kyawthuite (BiSbO4) [C2/c] by r2SCAN -> ω_max(Γ) without LO-TO splitting 774 cm^-1, position of the strongest Raman peak between 120 and 400 cm⁻¹ 157 cm^-1, dS/dΩ of the strongest Raman line within 120–400 cm⁻¹ 661.6 10⁻⁹ per cm and steradian, Raman efficiency summed over all non-longitudinal modes between 120 and 400 cm⁻¹ 1142.8 10⁻⁹ per cm and steradian, Raman area ratio A_peak/A_total (strongest peak within 120–400 cm⁻¹ over full spectrum) 45 % [expt.: highest zone-centre phonon 783 cm⁻¹ (powder, Raman)]
MgIn2SnAs4 [I-42m] by HSE06 with spin-orbit coupling -> calculated energy band gap 0.80 eV
HfGeTe [P4/nmm] by r2SCAN -> density 9.77 g cm⁻³, energy above the convex hull of competing phases 32 meV/atom, cohesive energy E_c 4.90 eV per atom, DOS at the Fermi level 0.13 per eV per atom [expt.: density 9.88 g/cm³ (tetragonal, X-ray density)]
CuNbBr3Cl3 [R3] by r²SCAN+D4 -> enthalpy of formation -1.08 eV per atom
CsSnCl3 [R3m] by r²SCAN+rVV10 -> cell volume per atom 34.0 Å³ per atom [expt.: CsSnCl3 (Pm-3m): volume 33.35 Å³/atom (diffraction)]
ThBeGe [P63/mmc] by r²SCAN+rVV10 -> current spin polarisation (positive for majority spin) 0.0 %
WOs [Pnma] by r2SCAN -> density 20.61 g cm⁻³, energy above the convex hull of competing phases 141 meV/atom, cohesive energy E_c 7.93 eV per atom, DOS at the Fermi level 0.73 per eV per atom
BeCO3 [P21] by r²SCAN+rVV10 -> cell volume per atom 9.8 Å³ per atom
YPt2Al [Fm-3m] by r2SCAN -> cell volume per atom 17.9 Å³ per atom
KNaCdO2 [C2/c] by r²SCAN, averaged at 300 K -> average effective mass of holes 2.26 m_e
ScCuBe4 [P-6m2] by r2SCAN -> calculated energy band gap 0.00 eV
NbSeBr [R3m] by r²SCAN+D4 -> enthalpy of formation -1.06 eV per atom
NaAlSiTe4 [I222] by HSE06 -> calculated energy band gap 1.20 eV
NaLaSnI3Br3 [P3] by PBE -> enthalpy of formation -1.30 eV per atom
TlPbBr2Cl [Cmcm] by r²SCAN+rVV10 -> density 6.18 g cm⁻³, energy above the convex hull of competing phases 19 meV/atom, cohesive energy E_c 3.08 eV per atom
K4Po3 [P63/mmc] by r²SCAN+rVV10 (remark: without LO-TO splitting) -> highest phonon wavenumber at q = 0 (without LO–TO splitting) 124 cm^-1
EuTe2 [I4/mcm] by r²SCAN+rVV10 -> density 6.99 g cm⁻³, energy above the convex hull of competing phases -22 meV/atom, cohesive energy E_c 3.81 eV per atom, DOS at the Fermi level 0.08 per eV per atom
Y3Rh [Pnma] by r²SCAN+D4 -> ρλ along the worst axis 33.5 10⁻¹⁶ Ω m², maximum-to-median ratio of the three principal plasma frequencies 1.1
NiRu2Be2Ge [P-3m1] by phonons alone in r²SCAN, at 300 K -> electron mean free path λ at 300 K (r2SCAN) 9.7 nm
chalcopyrite AgFeSe2 by r²SCAN+rVV10 -> hole effective mass in the heaviest direction 0.92 m_e, vertical energy spacing from the valence band edge to the next band below 0.16 eV, minimum energy separation to the next conduction band for states near the CBM 0.07 eV, minimum VB1–VB2 splitting over states near the VBM 0.07 eV
YAg3(CN)6 [R-3m] by r2SCAN -> magnetic moment 0.00 μB per atom
CsTa(BO3)2 [R3m] by r2SCAN -> cell volume per atom 15.8 Å³ per atom [expt.: CsTa(BO3)2 (Pmn21): volume 14.41 Å³/atom (diffraction)]
NaTh3Bi2Sb2 [R-3m] by r²SCAN+rVV10 -> magnetic moment 0.00 μB per atom
KNaB10C2 [P4/nmm] by G0W0 from r²SCAN -> minimum direct G0W0 band gap (r2SCAN starting point) 2.33 eV, difference between the direct and fundamental band gaps (G0W0 from r2SCAN) 0.08 eV
LiH [Fm-3m] by full matrix elements in PBEsol, on HSE06's bands -> hole mobility calculated with full matrix elements 200 cm²/Vs
YSn3Te4 [Pm-3m] by r2SCAN -> width of the transparency window above the lowest plasmon 0.12 eV, width of the energy window where the principal components of Re ε differ in sign 0.00 eV, CIELAB chroma 13, CIE 1976 lightness (L*) 87, CIELAB a* -6, CIE 1976 colour parameter b* 12
BaGa3Al [I-4m2] by r2SCAN -> intrinsic resistivity at 300 K 28.2 μΩ-cm
YGeSbO6 [Cm] by HSE06 -> magnetic moment 0.00 μB per atom
CaN8 [P4/mmm] by r2SCAN -> density 1.24 g cm⁻³, energy above the convex hull of competing phases 88 meV/atom, cohesive energy E_c 4.63 eV per atom, DOS at the Fermi level 0.49 per eV per atom
RbTlTiO3 [Cmcm] by r²SCAN, of the electrons alone, at long wavelengths -> RI 1.960, refractive index anisotropy (Δn) 0.109
YNiSb2 [P4/nmm] by r2SCAN -> magnetic moment 0.00 μB per atom
KSrBi2O6 [I-42m] by r2SCAN -> current spin polarisation (positive for majority spin) 0.0 %, lowest Drude plasma frequency in any crystal direction 3.44 eV, ħω_p (largest principal component) 3.91 eV, ρλ product 35.6 10⁻¹⁶ Ω m², best-axis resistivity scaling figure of merit ρ_0 × λ 31.8 10⁻¹⁶ Ω m², ρλ along the worst axis 37.9 10⁻¹⁶ Ω m²